Simulation summary

Within DFT (PBEsol), In3N4Sc [P3m1] (remark: without LO-TO splitting) is found to have an ω_max(Γ) of 615 cm-1.
When CdS (F-43m) is measured, the highest zone-centre phonon is 246 cm⁻¹ (film, 4.1 nm, 100 K, in situ resonant Raman). Within DFT (PBEsol), wurtzite cadmium monosulfide (under 6 GPa) (remark: without LO-TO splitting) is found to have an ω_max(Γ) of 334 cm-1.
In experiments on Ge (diamond, Fd-3m), the highest zone-centre phonon is 300.6 cm⁻¹ (Raman). Within PET-OMAD-S (machine-learned potential), 4H-germanium [P6_3/mmc] (remark: without LO-TO splitting) is found to have an ω_max(Γ) of 284 cm-1.
Within DFT (PBEsol), IrMo3 [Pm-3n] (in the unit cell of Nb3Ir) (remark: without LO-TO splitting) is found to have an ω_max(Γ) of 204 cm-1.
Within DFT (PBEsol), BInP2 [P3m1] (in the unit cell of GaBP2) (remark: without LO-TO splitting) is found to have an ω_max(Γ) of 797 cm-1.
AgCu2Sn [P-6m2] was studied in PET-OMat-S (machine-learned potential) (remark: without LO-TO splitting), where its ω_max(Γ) equals 229 cm-1.
titanium(II) bromide [Fm-3m] was studied in MACE-MPA-0 (machine-learned potential) (remark: without LO-TO splitting), where its ω_max(Γ) equals 131 cm-1.
Within DFT (PBEsol), inverse perovskite InNTi3 (remark: without LO-TO splitting) is found to have an ω_max(Γ) of 603 cm-1.
NaN3 [R-3m] was studied in DFT (PBEsol) (remark: without LO-TO splitting), where its ω_max(Γ) equals 2213 cm-1.
Mo3Nb [P4/mmm] was studied in DFT (PBEsol) (remark: without LO-TO splitting), where its ω_max(Γ) equals 272 cm-1.
Al2C2HfTa3 [P3m1] was studied in DFT (r2SCAN) (remark: without LO-TO splitting), where its ω_max(Γ) equals 654 cm-1.
Within PET-MAD-S 1.6 (machine-learned potential), PbSe2Zn [P-4m2] (remark: without LO-TO splitting) is found to have an ω_max(Γ) of 172 cm-1.
Within DFT (PBEsol), Heusler AlRu2Ti (remark: without LO-TO splitting) is found to have an ω_max(Γ) of 333 cm-1.
Measurements on unstrained BAs (zinc blende, F-43m) find a highest zone-centre phonon of 697.7 cm⁻¹ (single crystal, Raman spectroscopy). cubic BAs [F-43m] (+3.6% uniaxial strain along [111], other dimensions held) was studied in GFN1-xTB (tight binding) (remark: without LO-TO splitting), where its ω_max(Γ) equals 684 cm-1.
Within PET-OMAD-S (machine-learned potential), AsGa3N2 [I-4m2] (remark: without LO-TO splitting) is found to have an ω_max(Γ) of 552 cm-1.
Al2CuTi [P4/mmm] was studied in DFT (PBE) (remark: without LO-TO splitting), where its ω_max(Γ) equals 286 cm-1.
Within MACE-MPA-0 (machine-learned potential), A15 V3Pt [Pm-3n] (remark: without LO-TO splitting) is found to have an ω_max(Γ) of 231 cm-1.
Experiment gives YVO4 (I41/amd) a highest zone-centre phonon of 891 cm⁻¹ (powder, FT-Raman). zircon-type yttrium vanadate was studied in DFT (PBEsol) (remark: without LO-TO splitting), where its ω_max(Γ) equals 899 cm-1.
In the lab, PdS (tetragonal PdS, P42/m) shows a highest zone-centre phonon of 400.1 cm⁻¹ (ceramic, 10 K, Raman scattering). Within DFT (PBEsol), palladium monosulfide [P4_2/mmc] (remark: without LO-TO splitting) is found to have an ω_max(Γ) of 416 cm-1.
Experimentally, SiO2 (P3221) has a highest zone-centre phonon of 1157 cm⁻¹ (1.5 K, infrared reflectivity fit). Within PET-OMat-S (machine-learned potential), α-quartz SiO2 [P3221] (remark: without LO-TO splitting) is found to have an ω_max(Γ) of 1134 cm-1.
Within optB88-vdW, NiAs-type PtSn (under 6 GPa) (remark: without LO-TO splitting) is found to have an ω_max(Γ) of 187 cm-1.
In the lab, ZrSiO4 (zircon, tetragonal, I41/amd) at ambient pressure shows a highest zone-centre phonon of 1008 cm⁻¹ (Raman spectroscopy). Within PET-OMAD-S (machine-learned potential), zirconium(IV) silicate [I4_1/amd] (under 10 GPa) (remark: without LO-TO splitting) is found to have an ω_max(Γ) of 1045 cm-1.
AlGa3N4 [I-42m] was studied in DFT (PBEsol) (remark: without LO-TO splitting), where its ω_max(Γ) equals 701 cm-1.
CaF2-type cobalt disilicide (under 15 GPa) was studied in MACE-MPA-0 (machine-learned potential) (remark: without LO-TO splitting), where its ω_max(Γ) equals 356 cm-1.